Simulation summary

r²SCAN+rVV10 run on orthorhombic BaCdS₂ (Pnma) finished: volume = 26.3 Å^3/atom [experiment: volume = 26.38 Å³/atom (diffraction)]
r2SCAN meta-GGA run on tetragonal Fe₅Ge₂B (I4/mcm) finished: volume = 11.3 Å^3/atom